Simulation summary

Ga₅AlP₄Sb₂ (Pmm2, orthorhombic) / LDA (remark: doubtful: it includes the strain energy of another functional's geometry) / formation energy per atom -0.29 eV per atom
SnZnS₂ (P6₃mc, hexagonal) / rev-vdW-DF2 / V/N 25.1 Å³/atom
Y₂RuZnC (P4/mmm, tetragonal) / r²SCAN / V/N 19.0 Å³/atom
Sr₃MoO₆ (C2/m, monoclinic), external pressure of 5 GPa / HSE / V/N 14.2 Å³/atom
CaLa2Ni4Ga2 (C2/m) / GGA-PBEsol / formation energy per atom -0.46 eV per atom
K₂PbBr₆ (I4/m, tetragonal) / r²SCAN (remark: doubtful) / mh* (harmonic average over directions) 2.239 m₀
Fe₃AlN₄ (R3m, rhombohedral), -1.2% (0001) biaxial strain / GGA-PBEsol / electronic density of states near the Fermi level (within about 0.2 eV) 0.674 states/eV per atom / highest spin magnetic moment among all atomic sites 0.000 μ_B / total energy per atom referenced to zero strain 2.514 meV atom⁻¹ / mean in-plane normal stress in the tension-positive convention -3.666 GPa
HfTi₂Te₆ (P-31m, trigonal), ordering with P-31m symmetry, 33% of pairs unlike / HSE06+D3(BJ) (remark: doubtful: it includes the strain energy of another functional's geometry) / formation energy per atom -0.84 eV per atom
Pd₆AuCu (P4/mmm, tetragonal), -1.2% [001] uniaxial strain / GGA-PBEsol / V/N 14.4 Å³/atom
SrZnSn (P-6m2, hexagonal) / MACE-MPA-0 (machine-learned potential) / elastic modulus C44 22.64 GPa / polycrystalline Poisson's ratio ν (Hill average) 0.227 / longitudinal wave velocity of the polycrystalline aggregate 3.674 km s⁻¹ / vt (polycrystal) 2.183 km s⁻¹ / Debye characteristic temperature from elastic data 233.8 K
TaVCo₂ (P2₁/m, monoclinic), constrained to the TaNbCo₂ lattice / GGA-PBEsol / electronic density of states near the Fermi level (within about 0.2 eV) 0.761 states/eV per atom
SnSe (I4/m, tetragonal), -1.6% (001) biaxial strain / GGA-PBEsol / V/N 30.9 Å³/atom [observed: unstrained SnSe (Fm-3m): volume 27.27 Å³/atom (diffraction)]
fluorite-type SnO₂ / rigid-ion Morse (force field) / relative total energy (Fd-3m phase taken as zero) -204.7 meV atom⁻¹
V₂TiReS₈ (Amm2, orthorhombic) / HSE06+D3(BJ) (remark: doubtful: it includes the strain energy of another functional's geometry) / formation energy per atom -1.09 eV per atom
Sr₂FeCuP₂ (P-6m2, hexagonal) / LAK (remark: not the ground state; doubtful: it includes the strain energy of another functional's geometry) / formation energy per atom -0.71 eV per atom
Al₄NPAs₂ (P-4m2, tetragonal) / BEEF-vdW / elastic modulus C33 115.4 GPa / elastic modulus C44 61.20 GPa / polycrystalline Poisson's ratio ν (Hill average) 0.257 / Vickers hardness HV from an empirical formula 7.573 GPa / longitudinal wave velocity of the polycrystalline aggregate 6.788 km s⁻¹ / vt (polycrystal) 3.882 km s⁻¹
La₆GeTe₃S₂ (C2/m, monoclinic), +2.4% [010] uniaxial strain / r²SCAN / V/N 31.0 Å³/atom
MoH₃F₃ (R3m, rhombohedral), external pressure of 8 GPa / HSE06+D3 / calculated smallest direct gap 4.786 eV / mh* (harmonic average over directions) 1.527 m₀
NbZrN₂ (C2/m, monoclinic) / AM05 / electronic density of states near the Fermi level (within about 0.4 eV) 0.400 states/eV per atom
CaGeTe₂ (P4/mmm, tetragonal) / TASK (remark: doubtful) / calculated smallest direct gap 0.743 eV
ordered Rb₀.₅K₀.₅Co₂Te₂ (C2/m, monoclinic), ferromagnetic (110) planes stacked antiferromagnetically / r²SCAN / net spin moment 0.00 μB/atom
HfWO₄ (I4₁md, tetragonal), constrained to the IrWO₄ lattice / optB88-vdW / electronic density of states near the Fermi level (within about 0.4 eV) 0.379 states/eV per atom
Y₄Ag₃Zn (P4/mmm, tetragonal), +2% (001) biaxial strain / PET-MAD-S 1.6 (machine-learned potential) / total energy per atom referenced to zero strain 5.476 meV atom⁻¹ / mean in-plane normal stress in the tension-positive convention 1.822 GPa
Rb3TaTe4 (I-43m) / r²SCAN / formation energy per atom -0.97 eV per atom